- CdMnCl4 [P2/m], sheet, 1 layer: HSE06 computed band gap 4.59 eV
- TaMo₃N₄, (101̄0) slab, about 7 Å thick, with C for the outermost N: LDA computed band gap 0.00 eV
- Al₄PAs₂Sb(112̄0) surface [R3m], 10.2 Å film: HSEsol computed band gap 1.07 eV
- monoclinic HfO2 [P21/c], (010) surface, 5.2 Å film: HSE06@PBE computed band gap 3.43 eV [lab value: bulk HfO2 (P21/c): band gap 5.9 eV]
- Mg5In [P-62m], (10-10) surface, 19.2 Å film: r2SCAN computed band gap 0.00 eV
- SnBiSbTe₄ [R3m]: rVV10 computed band gap 0.23 eV
- ordered Ge₀.₂₅Si₀.₇₅ [C2/m]: r2SCANh computed band gap 1.10 eV
- Al₅InSe₄S₂, free-standing 2D crystal: r2SCAN computed band gap 2.25 eV
- NaNdS₂ [R3̄m]: HSE06 computed band gap 3.16 eV
- GaAl₅As₂P₄ [Pm]: PBE0 computed band gap 2.89 eV
- Al2O3 [R-3], (11-20) surface, 7.2 Å film: PBE0@PBE computed band gap 6.11 eV [lab value: bulk Al2O3 (α (sapphire), R-3c): band gap 8.8 eV]
- Ge5Si2C [P3m1], (11-20) surface, 3.8 Å film: PBE computed band gap 0.64 eV
- ordered AlP₀.₄As₀.₆ [R3m]: vdW-DF2 computed band gap 1.66 eV
- HfSiC₂(112̄0) surface [P3m1], 5.0 Å film: GLLB-SC computed band gap 1.51 eV
- Li₂TaNbO₆ [R3]: PBEsol computed band gap 3.53 eV
- Ca₂Zn₂S₃Se [P3m1]: HSE06@PBE computed band gap 2.49 eV
- α-GeSe [Pnma], free-standing 2D crystal, 1 layer: r2SCAN computed band gap 1.28 eV [lab value: GeSe (Pnma): band gap 1.26 eV (nanostructure, 4 layers, diffuse reflectance)]
- Hf₂Zr₂P₄I₃Cl, free-standing 2D crystal: HSE06@PBE (remark: doubtful: the step to a band edge, which was taken from another method's bands, may not hold here) computed band gap 1.91 eV
- ZrTiO4 [C2/m], (001) surface, 14.4 Å film: PBEsol computed band gap 2.62 eV [lab value: bulk ZrTiO4 (alloy, Pbcn): band gap 3.65 eV (diffuse reflectance at room temperature)]
- C16 Al₂Cu(100) surface, 12.1 Å film: PBE computed band gap 0.00 eV [lab value: bulk Al2Cu (Al2Cu type, I4/mcm): band gap 0 eV (a metal, no gap)]
- Al2PAs [P-4m2], (100) surface, 13.9 Å film: HSE06 computed band gap 1.62 eV
- Pd [Fm-3m], (110) surface, 8.4 Å film: LDA computed band gap 0.00 eV [lab value: bulk Pd (Fm-3m): band gap 0 eV (a metal, no gap)]
- CuPt-ordered In₀.₅Ga₀.₅As(112̄0) surface, 8.3 Å film: HSE06 computed band gap 1.69 eV [lab value: bulk In0.5Ga0.5As (alloy, F-43m): band gap 0.81 eV]
- corundum-type In2O3 [R-3c], (0001) surface, 7.2 Å film: PBEsol computed band gap 1.60 eV [lab value: bulk In2O3 (corundum type, R-3c): band gap 3.0 eV (approximate)]